Measurements on LiSbO3 (Pnna) find a volume of 10.78 Å³/atom (diffraction). According to r2SCAN, LiSbO3 [Pnna] has an atomic volume of 10.8 A^3/atom.